Calculated properties

cubic Li3 Na1 Se4 Zr1 (P-43m) by r²SCAN (remark: without LO-TO splitting) -> highest-frequency Γ mode without LO–TO splitting 406 cm-1
trigonal In3 Ni2 (P-3m1) by r²SCAN -> lattice parameter along the a axis 4.374 Å, length of lattice vector c 5.310 Å, crystallographic density Dx 8.718 g/cm3, mean NN distance 2.628 Å, shortest In nearest-neighbour distance 2.626 Å, maximum first-shell In–neighbour separation r_max 3.146 Å [experiment: a = 4.39, c = 5.3 Å (δ', D5_13)]
tetragonal Li1 Na1 O4 Te1 (I-4), +0.8% strain applied along the [110] axis by HSE06 -> lowest optical phonon frequency at Γ (imaginary shown as negative) 142.5 cm-1
orthorhombic gallium tantalate (GaTaO4) (Cmmm) by LDA -> calculated VBM–CBM gap 1.97 eV [experiment: GaTaO4 (P2/c): band gap 4.61 eV (powder, diffuse reflectance)]
tetragonal Au2 Ba1 Sn2 (I4/mmm), under +4.5% shear between [110] and [001] by HSE06 (remark: without LO-TO splitting) -> highest-frequency Γ mode without LO–TO splitting 135 cm-1
SnSi9 (Imm2) by PBEsol (remark: without LO-TO splitting) -> highest-frequency Γ mode without LO–TO splitting 498 cm-1
LaFeGe3 (I4mm), -1.5% biaxial strain in the (001) plane by HSE06 -> calculated VBM–CBM gap 0.00 eV
Ni2AgZn (Fm-3m), at 16 GPa by optB88-vdW -> average volume per atom 12.0 A^3/atom
rhombohedral Ga1 I6 In2 Na1 (R-3) by HSE06 (remark: without LO-TO splitting) -> highest-frequency Γ mode without LO–TO splitting 144 cm-1
tetragonal aluminum thiophosphate (AlPS4) (I-4) by LDA (remark: doubtful) -> directionally averaged hole effective mass (harmonic mean) 0.982 m_e
tetragonal Ba1 Mg1 Si1 Sn2 (I-4m2) by r²SCAN -> density of electronic states g(E) within roughly 0.2 eV on either side of the Fermi level 0.270 states/eV per atom
orthorhombic ordered In0.25Ga0.5Al0.25Sb (Pmm2) by r²SCAN -> crystallographic density Dx 5.228 g/cm3, mean NN distance 2.689 Å, lattice parameter along the a axis 4.416 Å, cell parameter along the b axis 4.420 Å, length of lattice vector c 12.50 Å, avg. NN distance at the Sb site (4 neighbors) 2.707 Å
hexagonal C2 Mo1 N4 Zr5 (P-6m2) by r²SCAN -> ΔHf -1.25 eV per atom
monoclinic N4 Ta1 V2 Zr1 (P2/m) by SevenNet-0 (machine-learned potential) -> ΔHf -1.14 eV per atom
WAu2Ag (P4/mmm) by HSE06 -> calculated VBM–CBM gap 0.00 eV
tetragonal Cl6 Ge1 K2 (I4/m) by N12 (remark: doubtful) -> directionally averaged hole effective mass (harmonic mean) 1.693 m_e
r-boron nitride, uniaxial strain ∥ [11-20]: +3%, transverse dimensions constant by rev-vdW-DF2 -> calculated minimum direct band gap 4.558 eV [experiment: BN (hexagonal (h-BN), P63/mmc): smallest direct gap 6.45 eV (film, doped, 300 K, photocurrent excitation spectroscopy)]
TeO3 (R-3c) by PET-OMAD-S (machine-learned potential) -> B0 89 GPa
eta-AuSn4 (Ccce) by r2SCAN-L -> density of electronic states g(E) within roughly 0.2 eV on either side of the Fermi level 0.436 states/eV per atom
Ru4Al3Sn (Pmmm), on the lattice of Ru4Al3Ge by HISS+SOC (remark: doubtful: the k-mesh, or the interpolation on it, may be too coarse) -> density of electronic states g(E) within roughly 0.2 eV on either side of the Fermi level 0.354 states/eV per atom
Zr3TaSi4Te4 (I4mm) by rVV10 -> density of electronic states g(E) within roughly 0.4 eV on either side of the Fermi level 0.305 states/eV per atom, Hill shear modulus 35.88 GPa, isotropic Young's modulus in the Voigt–Reuss–Hill (VRH) scheme 87.69 GPa, maximum phonon frequency at Γ (simulation cell) 342.3 cm-1, Poisson's ratio from the Hill-averaged bulk and shear moduli 0.222
rhombohedral ordered Ga0.5Al0.5P (R-3m), (0001) plane strained biaxially by +3%, remaining dimensions unchanged by PBEsol -> lowest optical phonon frequency at Γ (imaginary shown as negative) 59.83 cm-1
cubic Ba1 K1 P1 (F-43m) by AFQMC -> average volume per atom 36.5 A^3/atom
monoclinic ordered CaPdRuSi1.5Ge0.5 (C2) by r²SCAN -> density of electronic states g(E) within roughly 0.4 eV on either side of the Fermi level 0.374 states/eV per atom, maximum phonon frequency at Γ (simulation cell) 380.3 cm-1, alloy formation enthalpy from the I-4m2 parent compounds CaPdRuGe2 and CaPdRuSi2 -1.332 meV/atom